Crystal  Space group  Method  Result  measured
tetragonal Al2CuAgTe4  I-42m  r²SCAN  NLO coefficient d_powder 33.4 pm/V; maximum SHG coefficient d for parallel pump and harmonic polarizations 45.7 pm/V; Miller δ 0.091 pm/V  -
tetragonal Cu2La2O2SeS  P4mm  r²SCAN  NLO coefficient d_powder 1.27 pm/V; maximum SHG coefficient d for parallel pump and harmonic polarizations 1.52 pm/V; Miller δ 0.006 pm/V  -
orthorhombic Ag2CaSiS4  I222  r²SCAN  NLO coefficient d_powder 1.99 pm/V; maximum SHG coefficient d for parallel pump and harmonic polarizations 2.72 pm/V; Miller δ 0.016 pm/V  -
cubic Ge3N4  I-43d  r²SCAN  NLO coefficient d_powder 5.98 pm/V; maximum SHG coefficient d for parallel pump and harmonic polarizations 8.17 pm/V; n 2.303; Miller δ 0.075 pm/V  Ge3N4 (Fd-3m): refractive index = 2.4 (Brillouin scattering combined with laser ultrasonics)